Calculated properties

formula  space group  case  functional  calculated VBM–CBM gap [eV]  observed
chalcopyrite magnesium silicon phosphide  I-42d  -  evGW0  2.4  band gap 2.34 eV (chalcopyrite, UV-vis-NIR transmittance)
avicennite (thallium(III) oxide)  -  non-spin-polarized  r2SCANh  0.2  Tl2O3 (avicennite, Ia-3): band gap 1.6 eV
ordered inverse spinel zinc orthotitanate  -  -  HSE06  4.2  Zn2TiO4 (cubic inverse spinel, Fd-3m): optical gap 3.56 eV (direct Tauc plot, phase assigned within multiphase powder, diffuse reflectance Tauc plot)
ferroelectric barium aluminate  -  -  HSE06  5.8  optical gap 6.5 eV (roughly, at 10 K, by ultraviolet excitation spectroscopy, on a powder)